- ordered Si$_{1.5}$Ge$_{0.5}$C [P2$_1$, No. 4], N atom occupying a C lattice site (site 1 of 2), 1 out of 8: GGA-PBE average DOS within approximately ±0.4 eV of the Fermi level 0.204 states/eV per atom
- NbMoS$_4$ [C2/m, No. 12]: vdW-DF-C09 formation energy per atom -1.27 eV per atom
- MgAl2H8, Pb substituting for Al in a sheet, 1 in 8: GGA-PBEsol cell parameter a 5.308 Å, vertical distance between the top and bottom atoms 7.320 Å, average bond length at the dopant site (4 nearest neighbors) 1.900 Å, areal strain based on area per atom 4.019 %
- ordered Ta$_{0.5}$Nb$_{0.5}$C (110) [P4/mmm, No. 123], film 4.4 angstroms in thickness: WC work function Φ 3.41 eV
- ordered Zr$_{0.25}$Ti$_{0.75}$ (0001) [P6$_3$/mmc, No. 194], film 9.4 angstroms in thickness: PET-MAD-S 1.6 (machine-learned potential) γ$_{surf}$ 2.08 J/m2
- PdAuSn$_2$ (10$\bar{1}$0) [P$\bar{3}$m1, No. 164], film 3.7 angstroms in thickness: SevenNet-l3i5 (machine-learned potential) γ$_{surf}$ 0.45 J/m2
- ScYGeSiO7 [No. 1]: GGA-PBE cell volume per atom 13.0 Å³/atom
- zinc blende cadmium(II) selenide [F$\bar{4}$3m, No. 216]: r2SCAN+D3(BJ) cell volume per atom 28.3 Å³/atom; vs lab value: CdSe (P63mc): volume 28.05 Å³/atom (diffraction)